DFT results

RaZrSe₃ [Pm3̄m]
functional: r2SCAN+rVV10
heat of formation: -1.88 eV atom⁻¹

Ir₃PbBi₂ [P6/mmm]
functional: DFT-r2SCAN
heat of formation: 0.37 eV atom⁻¹

antifluorite K₂ReCl₆ [Fm3̄m]
functional: DFT-PBE
heat of formation: -1.33 eV atom⁻¹
experiment: formation enthalpy -1333 kJ/mol, or -1.535 eV/atom (solution thermochemistry)

BC₂N [Pmmn]
functional: r2SCANh
heat of formation: -0.44 eV atom⁻¹

KMgSn [P4/nmm]
functional: DFT-r2SCAN
heat of formation: -0.26 eV atom⁻¹

NaFeSe₂ [C2/c]
functional: r2SCAN+rVV10
heat of formation: -0.76 eV atom⁻¹

δ-Mg(BH₄)₂
functional: DFT-r2SCAN
heat of formation: -0.22 eV atom⁻¹

Eu₃AsN [Pm3̄m]
functional: DFT-r2SCAN
heat of formation: -1.18 eV atom⁻¹

HgCdSe₂ [I4̄2d], non-spin-polarized
functional: r2SCAN+rVV10
heat of formation: -0.43 eV atom⁻¹

NaBH₄ [R3̄m]
functional: DFT-PBE
heat of formation: -0.33 eV atom⁻¹
experiment: NaBH4 (I, Fm-3m): formation enthalpy -43.82 kcal/mol

Cs₂AgMoCl₆ [R3]
functional: r2SCAN+U+rVV10
heat of formation: -1.62 eV atom⁻¹

RaCu₂S₂ [I4/mmm]
functional: DFT-r2SCAN
heat of formation: -1.05 eV atom⁻¹